Calculated properties

Compound & Symmetry & Functional & Result & experiment \\
\hline
MoNi2Zn & P4/mmm & DFT-r2SCAN & ρ_calc 9.463 g/cm³; average nearest-neighbor distance 2.535 Å; lattice parameter a 2.631 Å; lattice parameter c 7.066 Å; mean Ni-site bond distance (CN = 12) 2.588 Å & - \\
SrCaZnBiAs & Cmc21 & BEEF-vdW & formation energy per atom -0.84 eV atom⁻¹ & - \\
ordered AlZr0.5Ti0.5 & P4mm & rev-vdW-DF2 & calculated bandgap 0.00 eV & - \\
zinc blende BP & - & MS2 & average volume per atom 11.6 A^3/atom & volume 11.77 Å³/atom (diffraction) \\